Compound	Space group	Case	measured	Theory	Remark	Result
MgSe	Cmc2_1, no. 36	-	-	DFT (LDA)	-	orientationally averaged effective hole mass (harmonic average) 0.470 m_0
half-Heusler TiNiGe	F-43m, no. 216	-	-	WC	-	orientationally averaged effective hole mass (harmonic average) 0.864 m_0
zincblende ZnTe	-	+2% uniaxial deformation along [111]	unstrained ZnTe (F-43m): hole mass 0.6 m_e (300 K)	GLLB-SC	-	orientationally averaged effective hole mass (harmonic average) 0.216 m_0
ZrSiC2	P3m1, no. 156	-	-	DFT-PBEsol	doubtful	orientationally averaged effective hole mass (harmonic average) 0.346 m_0
rocksalt CaO	-	at 4 GPa	CaO (Fm-3m) at ambient pressure: Young's modulus 200 GPa (ceramic), C11 219.4 GPa (Brillouin scattering); CaO (NaCl type, Fm-3m) at ambient pressure: C12 59 GPa (single crystal, 298 K); CaO (rock salt, Fm-3m) at ambient pressure: shear modulus 81.12 GPa (298 K, Hill average of single-crystal constants, pulse ultrasonics)	DFT (LDA)	-	orientationally averaged effective hole mass (harmonic average) 0.788 m_0; polycrystalline shear modulus in the Voigt-Reuss-Hill approximation 94.21 GPa; E_Hill 233.0 GPa; stiffness matrix element C11 303.7 GPa; stiffness matrix element C12 69.17 GPa
ordered Ge0.5Si0.5C	P-4m2, no. 115	+1% uniaxial deformation along [001]	-	revPBE+D3(BJ)	-	orientationally averaged effective hole mass (harmonic average) 0.425 m_0
Na4IF3	Pm-3m	-	-	DFT (LDA)	-	orientationally averaged effective hole mass (harmonic average) 1.218 m_0; polycrystalline shear modulus in the Voigt-Reuss-Hill approximation 17.54 GPa; E_Hill 44.63 GPa; max. Γ phonon freq. (computed cell) 387.1 cm^-1; Poisson's ratio (Voigt–Reuss–Hill average) 0.272; isotropic aggregate V_P 4.249 km s⁻¹
B2NP	Amm2, no. 38	-	-	GFN1-xTB (tight binding)	doubtful	orientationally averaged effective hole mass (harmonic average) 0.399 m_0